Calculated properties

LDA predicts that the (0001) surface of hcp Pd (P63/mmc, No. 194) (t_film = 6.8 Å) has an electronic density of states near the Fermi level (within about 0.2 eV) of 2.303 states/eV per atom.
LDA predicts that Al2TaNbO8 (Cm, No. 8) has a hole effective mass m_h* harmonically averaged over directions of 2.671 m_e and a formation energy referenced to the C2/m phases of AlTaO4 and AlNbO4 of 0.048 meV per atom.
PBEsol predicts that In_Al in B2 NiAl (substitution level 1/16) has an electronic density of states near the Fermi level (within about 0.4 eV) of 0.413 states/eV per atom.
vdW-DF-cx gives Cd4Te3Se (P-43m) a volume of 32.6 Å³ per atom.
PBE+D3(BJ) gives ordered SiAs0.5P0.5 (Cm, No. 8) (remark: doubtful) an electron band mass of 0.36 m_e.
PET-MAD-S 1.6+D3(BJ) (machine-learned potential) gives Sn_In in InGa3Se3S (P3m1, No. 156) (substitution level 1/4) a ΔE_sub of 0.95 eV.
r²SCAN gives v_Ta^0 (site 1 of 2) in Ta2NbVN4 (Cm, No. 8) (24 atoms/cell) an electronic density of states near the Fermi level (within about 0.4 eV) of 0.224 states/eV per atom, a spin polarization around the Fermi energy of 30.55 %, a net μ_spin per cell of 1.443 μ_B and a maximum spin magnetic moment on a single atom of 1.001 μ_B.
HSEsol gives Al_Ga in In3GaTeSe3 (P3m1, No. 156) (substitution level 1/4) a calculated widest band gap in the vicinity of the Fermi level of 0.693 eV and a calculated ε(lowest unoccupied) − ε(highest occupied) of 0.693 eV.
PBEsol predicts that InGaAl2As2Sb2 (Fmm2) has a formation energy per atom of -0.19 eV per atom.
LDA predicts that a neutral Sc vacancy in half-Heusler ScNiSb (F-43m) (24-atom cell, from the pure elements) (remark: doubtful: it includes the strain energy of another functional's geometry) has an E_form of 4.40 eV.
HSEsol predicts that an ultrathin sheet of BiSb3Te6 (Pm, No. 6) (2 layers thick) has a calculated direct band gap of 0.657 eV. As measured, bulk BiSb3Te6 (alloy, R-3m) has a band gap of 0.17 eV (FTIR absorption edge).
PET-OMat-S (machine-learned potential) gives the (010) surface of TaWMo (Fmm2) (11.5 Å film) a surface formation energy of 2.80 J/m².
PW91 predicts that CoNiSi (F-43m, No. 216) has an electronic density of states near the Fermi level (within about 0.4 eV) of 1.293 states/eV per atom, a spin polarization around the Fermi energy of -57.59 % and a maximum spin magnetic moment on a single atom of 1.322 μ_B.
LDA gives the (110) surface of B2 CoAl (Pm-3m, No. 221) (t_film = 12.0 Å) a work function φ of 5.10 eV.
PBEsol predicts that HfGeSn4N8 (Pm, No. 6) has an electron band mass of 0.17 m_e.
LDA gives Zr_Ti^0 in ZrTiSe2Te2 (P2/m, No. 10) (-0.8% biaxial strain in the (001) plane of the ordered structure, 24-atom supercell, referenced to the pure elements) an E_form of -0.53 eV.
PBEsol predicts that a neutral Ni vacancy (6-fold site) in Ni3S4 (Fd-3m) (28-atom cell) has an average outward displacement of the defect's nearest neighbors of -0.041 Å and a largest atomic shift in the host crystal of 0.144 Å.
PBEsol predicts that Ga_Fe in FeCoSi4 (R-3m, No. 166) (substitution level 1/4) has an electronic density of states near the Fermi level (within about 0.4 eV) of 0.419 states/eV per atom.
PBEsol predicts that a neutral Hg-on-Mg antisite in Mg2HgSeTe2 (I-4m2) (under +2.4% of biaxial strain in the (001) plane (on the ordered crystal's own axes), 30-atom cell) has an average outward displacement of the defect's nearest neighbors of 0.068 Å and a largest atomic shift in the host crystal of 0.086 Å.
PBEsol predicts that Pb_Sb in trigonal Cs3Sb2Br9 (P-3m1, No. 164) (substitution level 1/4) (remark: doubtful: the moment doesn't fit the electron count, so bands are partly filled on this k-mesh) has a net μ_spin per cell of 0.556 μ_B and a maximum spin magnetic moment on a single atom of 0.052 μ_B.
vdW-DF-cx predicts that AgGaOS (Pmm2, No. 25) has a bulk modulus of 87 GPa.
PBE gives V_O^0 (site 2 of 4) in Zr2GeSiO8 (Cmm2, No. 35) (pure-element reservoirs, 24-atom supercell) an E_form of 3.50 eV.
PBE predicts that an ultrathin sheet of W2MoS6 has an EA of 3.93 eV.
PBE predicts that the (110) surface of VMoNi4 (C2/m, No. 12) (t_film = 9.8 Å) has a surface formation energy of 2.79 J/m².